## La9Ni5O19 in Fmm2, V_{O}^0, O-rich regime
r2SCAN results
ΔEf: 2.77 eV

## hafnium tungstate in C2/c, gap: HSE06, wavelength: 589, thickness: 500
r2SCAN results
calculated EP at the smallest direct gap: 0.00 eV

## PbSnS2 in P2_1/m
HSE06 results
calculated direct band gap: 1.54 eV

## La3Co2Al3 in Cmcm, (021) surface
r2SCAN results
surface energy γ: 1.00 J m-2

## RhGa5 in I4/mcm
r2SCAN results
modulus of elasticity in shear: 32 GPa
elastic modulus (E): 87 GPa

## MnVO3 in P-1
r2SCAN+U results
density ρ: 4.82 g/cm^3
formation energy ΔEcp relative to the most competing phases: 11 meV per atom

## Ag4Cu4Al8Te15Se in P1, (2 -1 0) facet
r2SCAN results
surface energy γ: 0.35 J m-2

## Hf2Mn3Ge in P6_3/mmc
r2SCAN results
density ρ: 10.23 g/cm^3
formation energy ΔEcp relative to the most competing phases: 50 meV per atom
cohesion energy: 4.74 eV atom⁻¹
density of states at the Fermi level: 0.47 per eV per atom

## KOsO4 in I4_1/a
r2SCAN results
net magnetization: 0.00 μB per atom

## scandium niobate in C2/m
HSE06 results
calculated VBM–CBM gap: 4.90 eV
expt.: ScNbO4 (monoclinic wolframite-type, P2/c): band gap = 4.8 eV (powder, UV-vis diffuse reflectance)

## D03 Fe3Co, pH: 0
a Pourbaix diagram (r2SCAN, with tabulated energies of ions and oxides) results
Pourbaix decomposition energy at pH 0 and 0.3 V: 1.69 eV atom⁻¹
dissolved plus gaseous atom fraction on an O- and H-free basis (pH = 0, E = 0.3 V): 100 %
volume ratio of oxygen-containing solid products to the parent phase at pH 0 and 0.3 V: 0.0

## Sr16Ge15TaO48 in Fm-3m
r2SCANh results
calculated VBM–CBM gap: 0.00 eV